Simulation summary

We ran HSE06+D3 on ordered Zr0.25Ti0.75S2 [#166] and found that its lattice parameter a is 6.926 Å, its cell parameter along the c axis is 18.15 Å, its D_calc is 3.245 g/cc and its mean distance to the closest neighbouring atom is 2.428 Å. We ran HSE06+BSE on Na2LiMoO3F3 [R3] and found that its binding energy E_bind of the lowest momentum-direct exciton is 3.732 eV and its lowest bright exciton energy is 3.582 eV. When ordered Ta1.5Nb0.5WCo [#25] (using the Ta3NbW2Ru2 cell parameters) is calculated with optB88-vdW, the near-Fermi-level density of states (DOS, window half-width ≈ 0.2 eV) is 0.914 states/eV per atom, the spin polarisation in the vicinity of the Fermi level is 20.36 % and the max. atomic spin moment ms is 1.015 Bohr magnetons. When BeHg5S4Te2 [#156] is calculated with PET-MAD-S 1.6 (machine-learned potential), the softest optical mode frequency at q = 0 (negative if unstable) is 15.83 cm^-1. When Hg3SnSe3Te [#38] is calculated with MACE-MPA-0 (machine-learned potential), the softest optical mode frequency at q = 0 (negative if unstable) is -68.93 cm^-1. We ran MS2 on CsRbVF2Br4 [#119] (remark: doubtful: it includes the strain energy of another functional's geometry) and found that its ΔEf is -1.99 eV per atom. We ran DFT-HSE06 on ordered Zn0.75Cd0.25SnAs1.5Sb0.5 [#1] and found that its theoretical direct band gap is 0.389 eV. In the lab, Na (Im-3m) shows a volume of 37.98 Å³/atom (78 K, diffraction). We ran MACE-MPA-0 (machine-learned potential) on body-centered cubic Na and found that its cell volume per atom is 36.6 Å³ per atom. When Sr2FeCuO4 [#12] is calculated with DFT-PBEsol, the magnetic moment per atom is 0.00 Bohr magnetons per atom. We ran GAM on Si13C [#44] (remark: doubtful: the gap is so narrow that the bands may be inverted) and found that its hole conductivity effective mass (directional harmonic mean) is 0.272 m_0. When PbHgSSe [#166] is calculated with AM05, the theoretical electronic band gap is 0.00 eV. We ran vdW-DF2 on Cr2PdSe6 [P-31m] (at 2 GPa) and found that its near-Fermi-level density of states (DOS, window half-width ≈ 0.2 eV) is 0.455 states/eV per atom, its spin polarisation in the vicinity of the Fermi level is 53.10 % and its max. atomic spin moment ms is 2.486 Bohr magnetons. When NiCo2Ge2 [#127] (using the PdCo2Ge2 cell parameters) is calculated with GAM, the theoretical electronic band gap is 0.00 eV. When GaAl4BP6 [#156] is calculated with GFN1-xTB (tight binding), the C44 is 35.84 GPa, the VRH Poisson's ratio is 0.288, the calculated Vickers hardness (empirical relation) is 5.907 GPa, the speed of sound (longitudinal, polycrystalline) is 7.127 km s⁻¹, the polycrystalline shear wave velocity is 3.891 km s⁻¹ and the Debye temperature from elastic constants is 475.6 K. In the lab, CBrN (Pmmn) shows a formation enthalpy of 33.58 kcal/mol (298 K). When CBrN [#44] is calculated with RPA@r2SCAN, the ΔEf is 0.46 eV per atom. When ScZn3AlO6 [R3m] (-1.5% biaxial strain in the (11-20) plane) is calculated with DFT-HSE06, the theoretical electronic band gap is 3.89 eV.